Simulation summary

With DFT-PBEsol, we obtain for Hf2Dy2O7 pyrochlore (+1.5% uniaxial strain parallel to [110]) an average volume per atom of 12.9 Å³ per atom. With AM05, we obtain for HfSiC2 (R3m, no. 160) a calculated VBM–CBM gap of 1.20 eV. With DFT-PBEsol, we obtain for chalcopyrite ZnSiAs2 (I-42d, no. 122) an average volume per atom of 21.4 Å³ per atom. With PW91, we obtain for YNi2Si2 (I4/mmm) (at 4 GPa) a near-Fermi-level density of states (DOS, window half-width ≈ 0.2 eV) of 0.614 states/eV per atom. Calculations on ZrIrP2 (P4/nmm, no. 129) with DFT-PBE yield an average volume per atom of 16.1 Å³ per atom. Calculations on Zn2GaIn3O8 (R-3m) with DFT-r2SCAN yield a formation energy of -1.82 eV/atom. Calculations on gamma-Si3N4 (Fd-3m) with DFT-r2SCAN (remark: doubtful: it includes the strain energy of another functional's geometry) yield a formation energy of -1.16 eV/atom. Measurements on it find a formation enthalpy of -776 kJ/mol (powder, oxide melt drop solution calorimetry). With DFT-r2SCAN, we obtain for NiFe2P2O8 (P21/c, no. 14) a magnetization M of 0.00 μB per atom. Calculations on MnMgC2O6 (R-3, no. 148) with PBE+U yield a formation energy of -2.24 eV/atom. Calculations on TiSiC2 (P63mc) (-1% biaxial strain in the (0001) plane) with GW (G₀W₀@PBEsol) yield a calculated VBM–CBM gap of 1.39 eV. Calculations on ordered Mg0.5Zn0.5SnO3 (R3, no. 146) with HSE06@PBE yield a calculated lowest direct band-gap energy E_dir of 3.903 eV. Calculations on ordered PtGe0.25Si0.75 (Pm, no. 6) (-1.6% uniaxial strain parallel to [010]) with CHGNet 0.3.0 (machine-learned potential) (remark: doubtful: it relaxed to a cell whose proportions differ from the given one's by over 8%) yield an E_strain of -0.066 meV atom⁻¹ and a stress along the uniaxial loading direction (positive for tension) of -0.641 GPa. Calculations on ZrSi3Ge4 (Cm, no. 8) with PET-MAD-S 1.6 (machine-learned potential) yield a minimum optical phonon frequency ω_min at the Γ point (imaginary modes negative) of 84.99 cm⁻¹. With DFT-r2SCAN, we obtain for CrSi2 (P6422, no. 181) (-1.2% uniaxial strain parallel to [0001]) a unit-cell parameter a of 4.378 Å, a unit-cell parameter c of 6.241 Å, a calculated density of 5.202 g cm⁻³, an avg. NN distance rNN of 2.433 Å, a minimum first-shell distance around Si of 2.432 Å and a distance from silicon to the furthest atom in its first coordination sphere of 2.531 Å. In the lab, unstrained CrSi2 (C40, P6222) shows a density of 4910 kg/m³. In the lab, unstrained CrSi2 (hexagonal C40, P6222) shows a = 4.428, c = 6.369 Å. With SevenNet-0 (machine-learned potential), we obtain for NbZrSr2O6 (P4/mmm, no. 123) (remark: without LO-TO splitting) a highest optical phonon frequency at Γ of 670 cm⁻¹. With DFT (LDA), we obtain for ScLaO3 (P3m1, no. 156) a calculated lowest direct band-gap energy E_dir of 3.546 eV. Measurements on ScLaO3 (Pnma) find a band gap of 6.0 eV (onset of optical conductivity).